Formula & Space group & Case & measured & Method & Remark & Result \\
\hline
CdZnGeO4 & Cm & - & - & PBEsol & - & computed maximum gap around the Fermi energy 0.497 eV; computed gap between the highest occupied and lowest unoccupied levels 0.497 eV \\
MgCdTe$_2$ & Pmm2 & - & - & MN15-L & - & computed maximum gap around the Fermi energy 1.907 eV; computed gap between the highest occupied and lowest unoccupied levels 1.907 eV \\
BiAs$_2$S$_4$ & P1 & Te$_{As}$ (site 4 of 4), on 1 of 8 sublattice sites & - & DD-r2SCANH & doubtful & computed maximum gap around the Fermi energy 0.957 eV \\
Rb$_2$MgCl$_2$Br$_2$ & I4/mmm & - & - & PBEsol+D3 & - & computed maximum gap around the Fermi energy 4.272 eV; computed gap between the highest occupied and lowest unoccupied levels 4.272 eV \\
SnGe$_3$Se$_3$Te & R3m & - & - & HSE06 & - & computed maximum gap around the Fermi energy 0.479 eV; computed gap between the highest occupied and lowest unoccupied levels 0.479 eV \\
ZrTe$_2$S$_6$ & C2/m & Ga$_{Te}$, on 1 of 6 sublattice sites & - & mBEEF & - & computed maximum gap around the Fermi energy 1.344 eV; computed gap between the highest occupied and lowest unoccupied levels 0.000 eV \\
K2NaCoN6O12 & Fm-3 & neutral Co-on-N antisite, 44-atom cell & - & HSE06 & - & computed maximum gap around the Fermi energy 2.821 eV; computed gap between the highest occupied and lowest unoccupied levels 2.821 eV; M$_{tot}$ per cell 2 μ_B; maximum site-projected spin moment 1.786 μ_B \\
TiSn$_3$SSe$_7$ & P3m1 & P$_{Se}$ (site 4 of 7), on 1 of 28 sublattice sites & - & HSE06 & - & computed maximum gap around the Fermi energy 0.641 eV; computed gap between the highest occupied and lowest unoccupied levels 0.000 eV; maximum site-projected spin moment 0.216 μ_B \\
monoclinic gallium sesquioxide & - & Ni$_{Ga}$ (6-fold site), Ni doping level: 12.5% & undoped Ga2O3 (β, C2/m): band gap 5.0 eV & HISS & doubtful & computed maximum gap around the Fermi energy 3.151 eV \\
Pb$_5$Sn$_3$S$_4$Se$_4$ & Pmm2 & - & - & HSE06 & - & computed maximum gap around the Fermi energy 0.470 eV; computed gap between the highest occupied and lowest unoccupied levels 0.470 eV \\
Bi2MoO6 & P42/mnm & - & Bi2MoO6 (Pca21): band gap 2.7 eV (approximate value) & HISS & - & computed maximum gap around the Fermi energy 2.463 eV; computed gap between the highest occupied and lowest unoccupied levels 2.463 eV \\
InGa$_3$P$_3$Sb & Pm & neutral Ga$_{In}$, 32-atom simulation cell & - & CAM-B3LYP+SOC & - & computed maximum gap around the Fermi energy 3.044 eV; computed gap between the highest occupied and lowest unoccupied levels 3.044 eV \\
calcium silicon nitride & Pna2$_1$ & P$_{N}$ (site 1 of 2), on 1 of 16 sublattice sites & undoped CaSiN2 (orthorhombic, Pbca): optical gap 4.16 eV (approximate value, diffuse reflection spectrum) & RS-DDH & - & computed maximum gap around the Fermi energy 5.085 eV; computed gap between the highest occupied and lowest unoccupied levels 5.085 eV \\
KBaSb & P31m & neutral V$_{K}$, 27-atom simulation cell & - & DD-r2SCANH & - & computed maximum gap around the Fermi energy 1.114 eV; maximum site-projected spin moment 0.169 μ_B \\
Cd$_2$InAl$_3$O$_8$ & Cm & Ag$_{Cd}$ (site 2 of 2), on 1 of 4 sublattice sites & - & HISS & - & computed maximum gap around the Fermi energy 2.143 eV; computed gap between the highest occupied and lowest unoccupied levels 2.143 eV; M$_{tot}$ per cell 1 μ_B; maximum site-projected spin moment 0.437 μ_B \\
barium indium oxide & C2/m & K$_{Ba}$, K doping level: 12.5% & Ba2In2O5 (Ima2): optical gap 2.94 eV (at an unstated temperature, by diffuse reflectance spectroscopy, on a polycrystal) & HISS & - & computed maximum gap around the Fermi energy 3.116 eV; computed gap between the highest occupied and lowest unoccupied levels 3.116 eV; M$_{tot}$ per cell 1 μ_B; maximum site-projected spin moment 0.676 μ_B \\
chalcopyrite silver indium disulfide & - & - & band gap 1.9 eV (chalcopyrite) & DD-RSH-CAM & - & computed maximum gap around the Fermi energy 1.857 eV; computed gap between the highest occupied and lowest unoccupied levels 1.857 eV \\
beta-CuCNS & P6$_3$mc & - & band gap 3.6 eV & HSE06 & - & computed maximum gap around the Fermi energy 3.104 eV; computed gap between the highest occupied and lowest unoccupied levels 3.104 eV \\
Bi$_2$FeAlO$_6$ & R$\bar{3}$ & Cd$_{Fe}$, on 1 of 4 sublattice sites & - & HSE06 & not the ground state & computed maximum gap around the Fermi energy 2.568 eV; computed gap between the highest occupied and lowest unoccupied levels 0.072 eV; M$_{tot}$ per cell 16 μ_B; maximum site-projected spin moment 4.197 μ_B \\
lithium fluorosulfate & C2/m & Na$_{Li}$, on 1 of 8 sublattice sites & - & HSE06 & - & computed maximum gap around the Fermi energy 8.056 eV; computed gap between the highest occupied and lowest unoccupied levels 8.056 eV \\
CrAuF$_6$ & R$\bar{3}$ & - & - & PBEsol & doubtful: the cell isn't fully relaxed & computed maximum gap around the Fermi energy 0.872 eV; computed gap between the highest occupied and lowest unoccupied levels 0.000 eV \\
CsTiO6I & P312 & - & - & r2SCANh & - & computed maximum gap around the Fermi energy 3.411 eV; computed gap between the highest occupied and lowest unoccupied levels 3.411 eV \\
B$_5$N$_4$P & Imm2 & - & - & HSE06 & - & computed maximum gap around the Fermi energy 1.374 eV; computed gap between the highest occupied and lowest unoccupied levels 1.374 eV \\
PdGeS$_3$ & C2/m & Pt$_{Pd}$, Pt doping level: 16.7% & - & mBJ & - & computed maximum gap around the Fermi energy 1.617 eV; computed gap between the highest occupied and lowest unoccupied levels 1.617 eV \\
YCuF$_6$ & R$\bar{3}$ & neutral Y$_{Cu}$, 32-atom simulation cell & - & r2SCAN & - & computed maximum gap around the Fermi energy 5.398 eV; computed gap between the highest occupied and lowest unoccupied levels 2.007 eV \\
P$_2$S$_7$ & P$\bar{1}$ & Cl$_{S}$ (site 3 of 7), on 1 of 28 sublattice sites & - & PBEsol+D3(BJ) & doubtful & computed maximum gap around the Fermi energy 0.704 eV \\
Ga3PAs2 & Pm & neutral As vacancy (site 2 of 4), 24-atom cell & - & HSE06 & - & computed maximum gap around the Fermi energy 0.354 eV; computed gap between the highest occupied and lowest unoccupied levels 0.000 eV \\
In3Ga5N8 & Cm & Zn substituting for In (site 2 of 3), 1 in 6 & - & optB88-vdW & - & computed maximum gap around the Fermi energy 0.829 eV; computed gap between the highest occupied and lowest unoccupied levels 0.000 eV \\
Bi$_2$Sb$_2$STe$_5$ & Cm & - & - & PBE0 & - & computed maximum gap around the Fermi energy 1.313 eV; computed gap between the highest occupied and lowest unoccupied levels 1.313 eV \\
Ba$_4$SrAu$_2$O$_8$ & I4/mmm & neutral Sr$_{Ba}$, 30-atom simulation cell & - & r2SCAN & - & computed maximum gap around the Fermi energy 1.623 eV; computed gap between the highest occupied and lowest unoccupied levels 1.623 eV \\
YCuSTe & R$\bar{3}$m & - & - & PBEsol & - & computed maximum gap around the Fermi energy 1.030 eV; computed gap between the highest occupied and lowest unoccupied levels 1.030 eV \\
cubic indium digermanate & - & Si$_{Ge}$, on 1 of 8 sublattice sites & undoped In2Ge2O7 (C2/m): band gap 4.43 eV & B3LYP & - & computed maximum gap around the Fermi energy 3.131 eV; computed gap between the highest occupied and lowest unoccupied levels 3.131 eV \\